DFT results

HfAlC2 (space group P4/mmm) was studied in PW91, where its N(E) within ~0.2 eV of E_F equals 0.608 states/eV per atom and its average Fermi velocity equals 4.267 10⁵ m/s.
CaF2-type CoSi2 (-2% biaxial strain in the (001) plane) was studied in DFT-r2SCAN, where its N(E) within ~0.2 eV of E_F equals 0.310 states/eV per atom and its average Fermi velocity equals 8.079 10⁵ m/s.
Within DFT-r2SCAN, YFe2B2 (space group I4/mmm) (-4.5% biaxial strain in the (100) plane) is found to have a N(E) within ~0.2 eV of E_F of 0.540 states/eV per atom, a spin polarization near the Fermi level of -49.32 % and a maximum site-projected spin moment of 1.087 Bohr magnetons.
Within DFT-PBEsol, Ga3PAsSb (space group P3m1) (+1.5% biaxial strain in the (0001) plane) is found to have a N(E) within ~0.2 eV of E_F of 0.035 states/eV per atom, an energy relative to the unstrained structure of 4.397 meV atom⁻¹ and an average in-plane stress (tensile positive) of 2.054 GPa.
Within DFT (LDA), Li2AgBi (space group F-43m) (+1.5% uniaxial strain along [001]) is found to have a N(E) within ~0.2 eV of E_F of 0.076 states/eV per atom.
Within DFT-PBE, stannite Cu2MnSnS4 (space group I-42m) is found to have a N(E) within ~0.2 eV of E_F of 0.136 states/eV per atom, a spin polarization near the Fermi level of 19.11 % and a maximum site-projected spin moment of 4.368 Bohr magnetons. Measurements on it find an ordered moment of 4.28 μB (single crystal, for Mn, 2 K, single-crystal neutron diffraction).
Within SCAN, Cr2HfCN2 (space group I4/mmm) (remark: not the ground state) is found to have a N(E) within ~0.2 eV of E_F of 0.141 states/eV per atom, a spin polarization near the Fermi level of 24.32 % and a maximum site-projected spin moment of 2.715 Bohr magnetons.
SrLaPd4As4 (space group C2/m) was studied in WC, where its N(E) within ~0.2 eV of E_F equals 0.383 states/eV per atom.
Hf2ZrBC2 (space group P3m1) (+2% uniaxial strain along [0001], other dimensions held) was studied in DFT-PBE, where its N(E) within ~0.2 eV of E_F equals 0.237 states/eV per atom, its energy relative to the unstrained structure equals 5.468 meV atom⁻¹ and its uniaxial normal stress (compression negative) equals 6.595 GPa.
alpha-NiS (space group P63/mmc) was studied in DFT (LDA), where its N(E) within ~0.2 eV of E_F equals 0.645 states/eV per atom and its average Fermi velocity equals 3.605 10⁵ m/s.
Within rSCAN, Co (space group Fm-3m) is found to have a N(E) within ~0.2 eV of E_F of 0.707 states/eV per atom, an average Fermi velocity of 5.181 10⁵ m/s, a spin polarization near the Fermi level of -63.78 % and a maximum site-projected spin moment of 1.934 Bohr magnetons. In experiments on Co (cubic close-packed (fcc), nanocrystalline, Fm-3m), the ordered moment is 1.8 μB (film, 21.6 nm, for Co, 300 K, SQUID magnetometry).
ordered GaTe0.5S0.5 (space group R-3m) was studied in DFT (LDA), where its N(E) within ~0.2 eV of E_F equals 0.458 states/eV per atom and its average Fermi velocity equals 8.034 10⁵ m/s.